{"formula": "TiSnS3Se", "sg": "Pm", "case": "two-dimensional structure, 1 layer", "xc": "HISS", "remark": "doubtful: the step to a band edge, which was taken from another method's bands, may not hold here", "CBM depth below vacuum [eV]": 5.31}
{"formula": "YTeBr", "sg": "Pmmn", "case": "Y-site Lu, 1 in 8", "xc": "vdW-DF-cx", "computed maximum bandgap in the neighbourhood of the Fermi energy [eV]": 1.216, "computed energy gap between occupied and unoccupied states [eV]": 1.216}
{"formula": "alpha-Cu3V2O8", "xc": "HISS", "computed maximum bandgap in the neighbourhood of the Fermi energy [eV]": 3.686, "computed energy gap between occupied and unoccupied states [eV]": 3.686, "highest spin magnetic moment among all atomic sites [Bohr magnetons]": 0.797, "lab value": "band gap = 2.18 eV (powder, diffuse reflectance)"}
{"formula": "TiCr3Te8", "sg": "R-3m", "case": "sheet, 1 layer", "xc": "TM", "magnetic moment [Bohr magnetons per atom]": 0.65}